* TaLa2NaO6 [R3, No. 146]: r²SCAN mean electronic relative permittivity 4.157, long-wavelength refractive index (mean over directions) 2.039, birefringence (extraordinary less ordinary index) -0.063
* In2Si [I4/mcm], on the lattice of In2Al: HSE06 lowest optical phonon at the zone centre (negative if imaginary) -112.2 cm⁻¹
* HfSc2Te4 [Cmmm, No. 65], +2% equibiaxial strain in (001), other strain components zero: SevenNet-0 (machine-learned potential) lowest optical phonon at the zone centre (negative if imaginary) -39.64 cm⁻¹
* Bi2Zn3Sr3AsH3 [R3, No. 146]: PBEsol mean electron mass 0.07 m_e
* Sb3Te2 [R-3m, No. 166]: WC (remark: doubtful: it relaxed to a cell whose proportions differ from the given one's by over 8%) lowest optical phonon at the zone centre (negative if imaginary) 56.29 cm⁻¹
* Bi2S2Se [Immm, No. 71]: r²SCAN (remark: without LO-TO splitting) top optical phonon 215 cm-1
* AgPdZr4 [Cmmm, No. 65]: PBEsol bulk modulus 124 GPa
* GaPtNiCa2 [Imm2, No. 44], 3 GPa: r²SCAN longest distance from Ca to its first shell of neighbours 3.514 Å, change in volume -3.637 %
* BiAgS [Pnma, No. 62]: r²SCAN density 6.798 g/cm³, mean distance to the nearest neighbour 2.529 Å, lattice constant a 12.37 Å, lattice constant b 4.388 Å, lattice constant c 6.278 Å, mean distance from the Bi site to its 4 nearest neighbours 2.943 Å
* In5P2As3 [Imm2]: r²SCAN lowest optical phonon at the zone centre (negative if imaginary) 47.91 cm⁻¹, mean lattice thermal conductivity at 300 K 35.15 W/(m K), mean lattice thermal conductivity at 300 K with a single isotope of each element 35.23 W/(m K)
* RhLa2CaSr [P4/mmm, No. 123]: PBEsol resistivity times mean free path, ρλ (in the basal plane) 20.53 10⁻¹⁶ Ω m², resistivity times mean free path, ρλ (along c) 28.84 10⁻¹⁶ Ω m², Poisson's ratio (Hill average) 0.290, longitudinal speed of sound in a polycrystal 3.516 km/s, transverse speed of sound in a polycrystal 1.911 km/s, elastic Debye temperature 192.1 K
* PtIr [Pm-3m, No. 221]: HSE12 (remark: without LO-TO splitting) top optical phonon 145 cm-1
* In2SiS [R-3m]: r2SCAN+SOC volume 22 Å³/atom
* Mo2PtNi [P4/mmm]: PBEsol shear modulus (Hill average) 129.6 GPa, Young's modulus (Hill average) 337.0 GPa, elastic constant C11 366.8 GPa, elastic constant C12 265.4 GPa, elastic constant C13 206.7 GPa, elastic constant C33 437.6 GPa
* FrGaTe2 [P63/mmc]: HSE06 volume 35 Å³/atom
* ordered Mg0.75Cd0.25S0.75Se0.25 [Cm, No. 8]: r2SCAN+D3(BJ) hole mass (harmonic mean over directions) 0.669 m_e
* Mg2ScPd3 [P4/mmm]: PET-OMAD-S (machine-learned potential) elastic constant C44 52.54 GPa, Poisson's ratio (Hill average) 0.370
* YC [Cmcm, No. 63], in the unit cell of YB: r2SCAN+SOC calculated band gap 0.0 eV
* Al2RuTiSc2 [I4mm, No. 107]: SevenNet-0 (machine-learned potential) (remark: doubtful: it relaxed to a cell whose proportions differ from the given one's by over 8%) shear modulus (Hill average) 24.47 GPa, Young's modulus (Hill average) 67.67 GPa, highest zone-centre vibration of the computed cell 262.5 cm⁻¹, energy of mixing from Sc3RuAl2 and Ti3RuAl2 in the P4/mmm structure 2.862 meV/atom, Poisson's ratio (Hill average) 0.383, longitudinal speed of sound in a polycrystal 5.302 km/s
* MoTiZr [I4mm, No. 107]: MACE-MPA-0 (machine-learned potential) bulk modulus 116 GPa
* ordered ZrS0.5Se0.5Te [P3m1, No. 156], -1% axial strain in the [11-20] direction: rVV10 volume 28 Å³/atom
* NiRuSc2 [P4/mmm, No. 123], 20 GPa: vdW-DF3-opt2 (remark: doubtful) density of states within about 0.2 eV of the Fermi level 0.398 states/eV per atom, mean Fermi velocity 4.055 10⁵ m/s
* LaCaNaF6 [P3, No. 143]: HISS volume 13 Å³/atom
* Pb5CdS5Se [P3m1]: MACE-MPA-0 (machine-learned potential) volume 27 Å³/atom
* Sn2O3 [R-3, No. 148]: r²SCAN calculated smallest direct gap 2.933 eV
* ZrInAgSe3 [P2_1/m, No. 11]: PET-OMat-S (machine-learned potential) energy of formation -0.8 eV/atom
* fcc Au, +1.5% strain along [111], no Poisson relaxation: PBEsol calculated band gap 0.0 eV; vs measured: unstrained Au (Fm-3m): band gap 0 eV (a metal, no gap)
* CoMnLaP2 [I-4m2, No. 119]: HSE06 energy of formation -0.6 eV/atom
* Si3C [C2/m, No. 12], +1.5% (001) biaxial strain: Tersoff (force field) lowest optical phonon at the zone centre (negative if imaginary) 151.8 cm⁻¹
* kesterite SnZnCu2S4, +2.4% (001) biaxial strain: HSE06 calculated smallest direct gap 1.196 eV
* ZrHfLa2O7 [Cm, No. 8]: r²SCAN volume 18 Å³/atom
* Nb2TaHfGe2 [I4mm, No. 107]: OFR2 density of states within about 0.2 eV of the Fermi level 0.374 states/eV per atom